HSE run on InGaAlAs3 (space group P3m1) finished: computed direct band gap = 1.029 eV
PBEsol+U+D3 run on lanthanum copper oxysulfide (space group P4/nmm, No. 129), (100) surface plane, d_slab = 8.0 Å finished: computed direct band gap = 2.146 eV; vs experiment: bulk LaCuOS (P4/nmm): band gap 3.1 eV
r²SCAN run on PbS, (001) film, about 15 Å thick, with Sn for the outermost Pb finished: computed direct band gap = 0.741 eV
PBE0@PBE run on GaAl2As3 (space group P3m1), (11-20) surface, 8.0 Å film finished: computed direct band gap = 2.797 eV
r²SCAN+rVV10 run on Ge2Bi3SbTe8 (space group Pm), sheet, 2 layers finished: computed direct band gap = 0.732 eV
HSE run on Cd2AsCl (space group P3m1, No. 156), (11-20) surface plane, d_slab = 8.9 Å finished: computed direct band gap = 1.439 eV
HSE run on MoW3S6Se2 (space group Cm, No. 8), nanosheet, 1L finished: computed direct band gap = 2.249 eV
rev-vdW-DF2 run on ε-molybdic oxide, nanosheet, 1L finished: computed direct band gap = 2.545 eV; vs experiment: MoO3 (orthorhombic alpha-MoO3, Pnma): smallest direct gap 3.2 eV (nanostructure, diffuse reflectance spectroscopy)